Simulation summary

Ru2Sn3 (P-4c2) / DFT-PBE / density of states within about 0.4 eV of the Fermi level: 0.131 states/eV per atom
SnSiO4 (Cmmm), using the SnGeO4 cell parameters / DFT-PBEsol / lowest optical phonon at the zone centre (negative if imaginary): 177.2 cm⁻¹
Fe2Ni3 (R-3m), +1.5% equibiaxial strain in (0001) / r2SCAN+rVV10 / net moment: 1.53 μB/atom; vs observed: unstrained Fe0.4Ni0.6 (alloy, Fm-3m): saturation moment per atom 1.5 μB (magnetisation)
TlInSSe (R3m) / DFT-PBEsol (remark: without LO-TO splitting) / top optical phonon: 225 cm-1
ZnSnO2 (P4mm), at 1.5 GPa / vdW-DF-cx / calculated band gap: 1.07 eV
In2Ga2Sb3P (R3m), +3% uniaxial strain along [11-20] / r2SCAN+D4 / uniaxial stress, positive in tension: 2.059 GPa
lonsdaleite (C) / GW (G0W0@LDA) / calculated smallest direct gap: 6.800 eV; vs observed: C (Fd-3m): smallest direct gap 7.06 eV (extrapolated to 0 K, by spectroscopic ellipsometry, on type IIa diamond, or 7.14 eV by another analysis of the spectra)
Re3Co5 (Pmm2) / PW91 / density of states within about 0.2 eV of the Fermi level: 0.978 states/eV per atom / spin polarisation near the Fermi level: -24.53 % / largest spin moment on one atom: 1.344 μB
In5Al2P2As5 (R3m), +2% strain applied along the [0001] axis / DFT-PBEsol / energy relative to the unstrained cell: 3.303 meV/atom / uniaxial stress, positive in tension: 2.062 GPa
YRu3Al2 (P6/mmm) / DFT-r2SCAN (remark: doubtful: it includes the strain energy of another functional's geometry) / energy of formation: -0.43 eV/atom
Li4NbCo3O8 (R-3m) / DFT-PBEsol / volume: 8.9 Å³/atom
Ti3VSi2Ge2 (Pmmm), +1.6% biaxial strain in the (001) plane, other dimensions held / DFT-PBE / calculated band gap: 0.00 eV
CdZnTe2 (P-4m2), +1.6% strain applied along the [001] axis / DFT-PBE / mean transverse strain: -0.587 %
TaTeSe, two-dimensional crystal, uniaxial strain of +1.6% in the sheet plane, transverse to the shortest primitive vector / DFT-r2SCAN / density of states within about 0.2 eV of the Fermi level: 0.849 states/eV per atom / energy relative to the unstrained cell: 2.173 meV/atom / uniaxial stress, positive in tension: 1.319 N/m
WFe (Cmmm) / DFT-PBEsol / energy of formation: 0.13 eV/atom
Na3Au3Sb2 (R-3m) / MACE-MPA-0 (machine-learned potential) / volume: 25.9 Å³/atom